DFT results

| formula | symmetry | case | experiment | method | result |
|---|---|---|---|---|---|
| B2 RuSc | Pm-3m | uniaxial strain ε = +3% along [110] | unstrained RuSc (Pm-3m): volume 16.43 Å³/atom (diffraction) | DFT (PBE) | volume 16.7 Å³ per atom |
| Ag3Cu3Sn2 | Pmm2 | (001)-plane biaxial strain: -3% | - | DFT (LDA) | calculated band gap 0.00 eV |